Simulation summary

| formula | symmetry | system | expt. | method | remark | result |
|---|---|---|---|---|---|---|
| ZrHf₃O₈ | Cmmm | - | - | PBEsol | - | calculated energy band gap 3.76 eV |
| SnCd₂Se₂Te | P3m1 | - | - | PBEsol | - | lattice parameter a 4.139 Å; c-axis length 10.07 Å; mass per unit volume 6.994 g/cc; average nearest-neighbor distance 2.877 Å; minimum interatomic distance 2.827 Å |
| sudburyite (PdSb) | P63/mmc | (10-10) surface, 7.0 Å film | - | LDA | - | density of states N(E) averaged over approximately EF ± 0.2 eV 0.805 states/eV per atom |
| TiIrSi₂ | Pmc2₁ | neutral Va_Si (next to 4 Ir, 2 Si and 3 Ti), calculated in a cell of 32 atoms | - | PBEsol | - | density of states N(E) averaged over approximately EF ± 0.4 eV 0.597 states/eV per atom |
| SnGe | P3m1 | (11-20) surface, 6.5 Å film, hydrogen-capped | - | PBEsol | - | E_surf with the bulk solid and H₂ molecules as reference states 0.326 J/m² |
| GeSi2 | Imm2 | (010) surface, 11.7 Å film, hydrogen-capped | - | LDA | - | ionization energy 4.63 eV |
| W₂MoS₃Se₃ | Cm | - | - | PBE+D3(BJ) | - | mean interlayer distance 6.219 Å |
| BaCa₂F₆ | Immm | - | - | PET-MAD-S 1.6 (machine-learned potential) | - | lowest zone-center optical phonon frequency (negative if imaginary) 110.4 cm^-1 |
| RuIrSi₄ | R3̄m | (112̄0) surface plane, film 8.0 angstroms in thickness | - | LDA | doubtful: it includes the strain energy of another functional's geometry | surface energy σ 1.66 J/m² |
| Sr3Zn6Sb2As4 | C2/m | - | - | rSCAN | doubtful: it includes the strain energy of another functional's geometry | formation energy -0.72 eV/atom |
| Fe₃Co₂Ni | P3̄m1 | (112̄0) surface plane, film 8.0 angstroms in thickness | - | PBE | - | surface energy σ 2.06 J/m² |
| Mn3Co3As2P | P-6 | - | - | PBE | - | magnetic moment 1.04 Bohr magnetons per atom |
| InAlP₂ | P3m1 | - | - | PBEsol | - | lattice parameter a 3.996 Å; c-axis length 6.582 Å |
| Sb₆SSe₄Te₄ | Cm | neutral Sᵢ, supercell size: 30 atoms, reference: pure elements | - | r²SCAN+D4 | doubtful: it includes the strain energy of another functional's geometry | energy of formation 1.03 eV |
| In₅AlP₂As₄ | Pm | neutral Va_In (site 4 of 5), supercell size: 24 atoms, reference: pure elements | - | PBE+D3(BJ) | doubtful: it includes the strain energy of another functional's geometry | energy of formation 3.53 eV |
| WMo₂S₆ | - | neutral W_Mo in a sheet, calculated in a cell of 36 atoms | - | PBEsol | - | EA 4.14 eV |
| HfNbN₂ | P3m1 | neutral Va_Nb, supercell size: 36 atoms, reference: pure elements | - | SevenNet-0 (machine-learned potential) | - | energy of formation 1.55 eV |
| Nb₃AsP₂ | Imm2 | - | - | SevenNet-l3i5 (machine-learned potential) | - | GH 93.45 GPa; E_VRH 237.8 GPa; Poisson's ratio from the Hill-averaged bulk and shear moduli 0.272 |
| FeCo₃ | Fm3̄m | - | - | PBEsol | - | formation energy 0.06 eV/atom |
| WMoN | I4̄m2 | - | - | PBEsol | - | lattice parameter a 4.232 Å; c-axis length 7.946 Å; mass per unit volume 13.71 g/cc; average nearest-neighbor distance 2.089 Å; minimum interatomic distance 2.073 Å |
| Pd₂Pt₂GeSi₃ | Pm | - | - | PBEsol | - | mean separation ⟨d⟩ between platinum and its 10 closest neighbors 2.672 Å; mean separation ⟨d⟩ between palladium and its 10 closest neighbors 2.675 Å |
| ZrSiC₂ | P3m1 | - | - | PBE0@PBE | - | calculated energy band gap 1.98 eV |
| GaAl4As3Sb2 | R3m | (11-20) surface, 4.2 Å film | - | LDA | - | calculated energy band gap 1.65 eV |
| corundum-type Rh₂O₃ | - | neutral Oᵢ, rhodium-rich, 40 atoms/cell | - | r2SCAN | doubtful | energy of formation 4.20 eV |
| CoNi₃Si₈ | Pmmm | neutral Co_Si (next to 4 Ni), calculated in a cell of 24 atoms | - | PBE | - | density of states N(E) averaged over approximately EF ± 0.4 eV 0.376 states/eV per atom |
| NaBeAs | P6₃/mmc | - | volume = 18.85 Å³/atom (diffraction) | BLYP | - | average volume per atom 19.8 Å³ per atom |
| orthorhombic CaF₂ | - | (010) surface plane, film 7.3 angstroms in thickness | CaF2 (Fm-3m): surface energy = 0.45 J/m² (experimental) | PBE | - | surface energy σ 0.47 J/m² |
| Si₂CN₄ | Aea2 | (100) surface plane, film 5.5 angstroms in thickness | - | HSE06@PBE | - | calculated direct gap Eg,dir 5.054 eV |
| Cd₄SeTe₃ | R3m | (112̄0) surface plane, film 9.2 angstroms in thickness | - | PBE | - | EA 4.09 eV |
| TiGe₂O₆ | C2 | - | - | MS2 | doubtful: it includes the strain energy of another functional's geometry | formation energy -2.07 eV/atom |
| rutile GeO₂ | P4₂/mnm | (100) surface plane, film 9.0 angstroms in thickness | - | PBE | - | ionization energy 8.38 eV |
| orthorhombic RuTe₂ | - | (010) surface plane, film 6.4 angstroms in thickness | - | PBEsol | - | average nearest-neighbor distance 2.557 Å; slab thickness d between the centres of the outermost atoms 4.944 Å; minimum interatomic distance 2.519 Å |